First-principles data

phonons at Γ and the response to a field (r2SCAN+rVV10) predicts that rock-salt BaTe [Fm-3m] has a static permittivity entered in the AMSET transport calculation of 11.1 and an effective phonon energy for polar optical scattering of 17 meV.
r2SCAN meta-GGA predicts that the K3Ta3O6(BO3)2(10-11) surface [P-62m] has a surface formation energy of 1.19 J/m^2.
strained cells' stresses (r2SCAN) predicts that ZnInAsSe [Pmn21] (temperature: 900, bands: hse06, carriers: electrons, doping: 19) has a longitudinal modulus M passed to AMSET of 97 GPa.
r2SCAN+rVV10 predicts that the Sc2AgSi2(211) surface [P4/mbm] has a surface formation energy of 1.57 J/m^2.
AMSET without the carriers' screening of phonons (r2SCAN's bands fitted to HSE06's, with spin-orbit coupling) predicts that GaAlAsP [R3m] has an AMSET-calculated hole mobility μh at 600 K of 66 cm²/Vs, a maximum p-type power factor at 600 K from AMSET of 30.5 μW/(cm K²), an AMSET-predicted Seebeck coefficient α at nh = 10¹⁹ cm⁻³ and T = 600 K of 390 uV/K, a peak p-type ZT at 600 K with an assumed lattice thermal conductivity of 0.89, an AMSET-calculated p-type mobility at 600 K along the axis with the second-highest mobility of 80 cm²/Vs and a hole POP scattering rate at 600 K (undoped crystal) of 40.9 per ps.
QSGW with the vertex gives CuGeAsS [R3m] a quasiparticle band gap from QSGW including vertex corrections of 0.47 eV and an Eg^dir (QSGW + vertex) of 0.47 eV.
r2SCAN+rVV10 predicts that Ta12WO33 [C2] has an average volume per atom of 13.7 Å3/atom.
r2SCAN+U gives spinel manganese dioxide a ΔEf of -1.77 eV per atom. Experiment gives MnO2 (TiO2 type) a formation enthalpy of -520 kJ/mol, or -1.8 eV/atom.
r2SCAN+rVV10 gives Y3Bi2Te [P-3m1] a ρ_calc of 7.37 g/cm³, an E_compound − E_competing phases of 8 meV/atom, a cohesive energy (E_coh) of 4.73 eV per atom and an electronic density of states at the Fermi level N(EF) of 0.31 per eV per atom.
r2SCAN meta-GGA gives PrNdSb4 [C2/m] (wavelength: 633, thickness: 10) a smallest eigenvalue of the plasma frequency tensor of 1.11 eV, a ratio of the second-largest to the largest principal plasma energy of 0.76, a power reflection coefficient at 633 nm of 48 %, a plasmonic quality factor −ε1/ε2 at 633 nm of 0.00, a lightness in CIE L*a*b* colour space of 71 and an a* of 4.
r2SCAN meta-GGA predicts that Zr2AlGe [P21/m] has a ΔEf of -0.77 eV per atom.
r2SCAN+D4 predicts that the CdSb4Te7(10-14) surface [P-3m1] has a surface formation energy of 0.36 J/m^2.
Ziman's formula (on r2SCAN's electron-phonon coupling, with PBEsol's spin-orbit correction) predicts that Pd3Te4 [R-3m] has a relative increase in electron-phonon resistivity with temperature at 300 K in r²SCAN (spin-orbit correction included, if any) of 0.345 % per K.
HSE06 hybrid DFT predicts that bismuth metasilicate (Bi2SiO5) [Cmc21] has a calculated energy gap of 4.02 eV.
r2SCAN+rVV10 predicts that strontium dialuminate (SrAl4O7) [C2/c] has a ΔEf of -3.35 eV per atom.
r2SCAN meta-GGA predicts that HfZrN [P3m1] has a maximum atomic magnetic moment μ_max of 0.04 μ_B, a μ0M of 0.05 T and an absolute DOS spin polarization at EF of 14 %.
r2SCAN meta-GGA gives Fe9Co7 [Pm-3m] a maximum atomic magnetic moment μ_max of 3.04 μ_B, a μ0M of 2.45 T, an absolute DOS spin polarization at EF of 27 % and a magnetic energy difference ΔE = E_other − EFM (lowest-energy other order) of 115 meV per magnetic atom.
r2SCAN meta-GGA gives LuPd2Si [Pnma] a ρ_calc of 10.23 g/cm³, an E_compound − E_competing phases of -34 meV/atom, a cohesive energy (E_coh) of 5.29 eV per atom and an electronic density of states at the Fermi level N(EF) of 0.30 per eV per atom.
r2SCAN+rVV10 predicts that Ce(AsO4)F [Pnma] has an average volume per atom of 14.6 Å3/atom. Experiment gives it a volume of 14.33 Å³/atom (120 K, diffraction).
r2SCAN meta-GGA gives YThCo4B4 [P4/mmm] a ΔEf of -0.50 eV per atom.
r2SCAN meta-GGA predicts that TaAu4 [I4/m] has a ρ_calc of 18.60 g/cm³, an E_compound − E_competing phases of 85 meV/atom, a cohesive energy (E_coh) of 4.31 eV per atom and an electronic density of states at the Fermi level N(EF) of 0.65 per eV per atom.
first-order quasi-harmonic phonons in HSE06+D3 (with r2SCAN's k-mesh correction) gives Nb3S2 [I4/mmm] a KR (300 K, HSE06) of 145.2 GPa, a vibrationally corrected HSE06 volume V at T = 300 K of 15.64 Å3/atom and a degree of cancellation of the positive part of the thermal expansion by negative-γ phonon modes at 300 K with the HSE06 hybrid functional of 0.00 %.
r2SCAN meta-GGA predicts that the ZnZr8N4(210) surface [I4/m] has a surface formation energy of 1.88 J/m^2.
Boltzmann equation in r2SCAN+rVV10 gives CuInTe2 [I-42d] a highest-to-lowest directional ratio of lattice thermal conductivity κl at 300 K obtained by solving the BTE with r2SCAN force constants of 1.02, a lattice contribution to the thermal conductivity along the least conducting axis at 300 K, calculated by solving the BTE with the r²SCAN functional of 8.02 W m⁻¹ K⁻¹, a mean fractional phonon linewidth ⟨Γ/ω⟩ at T = 300 K from vdW-corrected r²SCAN of 1.4 % and a BTE-calculated mean phonon thermal conductivity κph at 300 K using the r²SCAN functional of 8.12 W m⁻¹ K⁻¹. When CuInTe2 (I-42d) is measured, the thermal conductivity is 4.9 W/(m K) (chalcopyrite, 300 K).